First-principles data

- Zr3Sb4 (I4/mmm): DFT-r2SCAN V/N 23.8 Å³ per atom
- Ir2CoPdSi2 (P3m1), -3% biaxial strain in the (0001) plane: r2SCAN+rVV10 V/N 12.9 Å³ per atom
- nickel (Ni): DFT (LDA) V/N 10.0 Å³ per atom [experiment: volume 10.94 Å³/atom (293 K, diffraction)]
- intermetallic Nb₃ZnIn₂ (P4/mmm), at 3 GPa: DFT-PBEsol V/N 17.4 Å³ per atom
- B19 TiPt: r2SCAN+rVV10 V/N 15.3 Å³ per atom [experiment: TiPt (Pm-3m): volume 16.26 Å³/atom (diffraction)]
- lanthanum gold oxide (LaAuO₂) (Pnnm): DFT-HSE06 V/N 17.1 Å³ per atom
- ordered Si₂.₅Ge₁.₅C (R3m): DFT-PBEsol V/N 16.4 Å³ per atom
- Ba3Sr3Pb2SbGe3 (C2): DFT-r2SCAN V/N 34.9 Å³ per atom
- TiSi₃O₈ (P2/m): DFT-r2SCAN V/N 8.4 Å³ per atom
- intermetallic Fe₅Co₆In (Immm), -0.8% biaxial strain in the (001) plane: DFT-PBEsol V/N 11.5 Å³ per atom
- T1-pentamolybdenum trisilicide, at 4 GPa: DFT-PBEsol V/N 13.8 Å³ per atom [experiment: Mo5Si3 (I4/mcm) at ambient pressure: volume 14.17 Å³/atom (diffraction)]
- ZrSnS4 (P-4m2), -3% uniaxial strain along [001]: DFT-HSE06 V/N 23.4 Å³ per atom
- Ba₃Ga₃Si₂SbO₁₄ (P321): DFT-PBEsol V/N 14.0 Å³ per atom
- PtNi7 (P-6m2): DFT-r2SCAN V/N 11.3 Å³ per atom
- intermetallic Mn₂Ni₃ (I4/mmm): DFT-r2SCAN (remark: not the ground state) V/N 12.0 Å³ per atom
- BiSnPS₆ (R3), -1.5% biaxial strain in the (0001) plane: rev-vdW-DF2 V/N 21.7 Å³ per atom